| Compound | Space group | Case | Theory | Remark | Result | experiment |
|---|---|---|---|---|---|---|
| InGa2AsSb2 | Pm | neutral As vacancy (next to 4 Ga), 24-atom cell | DFT-PBEsol | - | calculated gap between filled and empty levels 0.000 eV | - |
| AlTi3 | P6_3/mmc | Al-site W (W_Al), 1 of 6 replaced | DFT-HSE06 | - | calculated gap between filled and empty levels 0.000 eV | - |
| ordered Ge6.5Si0.5C | P1 | Ge-site Pb (Pb_Ge) (site 2 of 13), 1 of 26 replaced | DFT (LDA) | - | calculated gap between filled and empty levels 0.000 eV | - |
| TaTe3 | P2_1/m | neutral Ta vacancy (V_Ta) (site 1 of 2), calculated in a cell of 32 atoms | r2SCAN+D3(BJ) | - | calculated gap between filled and empty levels 0.000 eV | - |
| GaIn3S3Se3 | R3 | - | rMS-RPBEl | - | calculated gap between filled and empty levels 0.000 eV | - |
| PdPtTe2Se2 | Pc | Te-site Br (Br_Te) (next to 1 Pd, 2 Pt and 1 Se), 1 of 8 replaced | rev-vdW-DF2 | - | calculated gap between filled and empty levels 0.000 eV | - |
| ordered Ge0.875Si0.125 | Pm | neutral Si-on-Ge antisite defect (Si_Ge) (site 6 of 7), calculated in a cell of 32 atoms | GFN1-xTB (tight binding) | - | calculated gap between filled and empty levels 0.037 eV | - |
| In2Zn3Ge3N8 | Pm | neutral N vacancy (V_N) (site 2 of 8), calculated in a cell of 32 atoms | DFT (LDA) | - | calculated gap between filled and empty levels 0.000 eV | - |
| double perovskite NbCoSr2O6 | Fm-3m | Sr-site Rb (Rb_Sr), 1 of 8 replaced | r2SCAN+rVV10 | doubtful: the cells may be in different spin or electronic states, so their differences needn't come from the stated change | calculated gap between filled and empty levels 0.000 eV | - |
| MgBi2O6 | P42/mnm | Zr substituting for Bi, 1 in 8 | GAM | - | calculated gap between filled and empty levels 0.000 eV | - |
| MnLiCs2O4 | Cmc2_1 | Mn-site Re (Re_Mn), 1 of 4 replaced | DFT-PBEsol | - | calculated gap between filled and empty levels 1.095 eV | - |
| CaMn2SnO6 | R3 | Ga substituting for Sn, 1 in 4 | DFT-HSE06 | - | calculated gap between filled and empty levels 0.000 eV; net spin moment of the cell 31 μB; largest spin moment on one atom 4.290 μB | - |
| delafossite CeKS2 | - | - | DFT-HSE06 | - | calculated gap between filled and empty levels 2.648 eV; largest spin moment on one atom 0.979 μB | ordered moment 0.32 μB (delafossite, rhombohedral, for Ce, 0.072 K, neutron powder diffraction) |
| Ga2GeO5 | Pnnm | Ga-site Be (Be_Ga) (6-fold site), 1 of 8 replaced | DFT-HSE06 | - | calculated gap between filled and empty levels 2.876 eV; net spin moment of the cell 1 μB; largest spin moment on one atom 0.746 μB | - |
| In5GaAs3Sb3 | Pmm2 | Sn substituting for In (site 5 of 5), 1 in 10 | DFT (LDA) | - | calculated gap between filled and empty levels 0.000 eV | - |
| In4Ga4As3Sb5 | Pmm2 | neutral As vacancy (site 2 of 3), 32-atom cell | r2SCAN+D3(BJ) | - | calculated gap between filled and empty levels 0.000 eV | - |
| Ti4VGa3 | I4/mmm | Al substituting for Ga (8-fold site), 1 in 12 | DFT-HSE06 | - | calculated gap between filled and empty levels 0.000 eV | - |
| Li2CrF6 | P42/mnm | Pd substituting for Li, 1 in 8 | LDA+U | - | calculated gap between filled and empty levels 0.000 eV | - |
| BiLa2O5 | C2 | - | DFT-PBEsol | - | calculated gap between filled and empty levels 0.892 eV | - |
| Ga3Fe | P4_2/mnm | Ga-site Ta (Ta_Ga) (2-fold site), 1 of 24 replaced | DFT-PBEsol | - | calculated gap between filled and empty levels 0.000 eV | - |
| Ga4In2N5As | P3 | neutral In vacancy (V_In) (4-fold site), calculated in a cell of 36 atoms | HSE12s | - | calculated gap between filled and empty levels 0.832 eV; net spin moment of the cell 3 μB; largest spin moment on one atom 0.698 μB | - |
| Ba2SrNBi | P2/m | Bi-site Si (Si_Bi), 1 of 6 replaced | DFT-HSE06 | - | calculated gap between filled and empty levels 0.000 eV | - |
| Sn5Ge7 | P3m1 | - | DFT-HSE06 | - | calculated gap between filled and empty levels 0.134 eV | - |
| LuYLa2O6 | P2_1/c | La-site Eu (Eu_La), 1 of 8 replaced | HISS | - | calculated gap between filled and empty levels 4.469 eV; net spin moment of the cell 6 μB; largest spin moment on one atom 5.943 μB | - |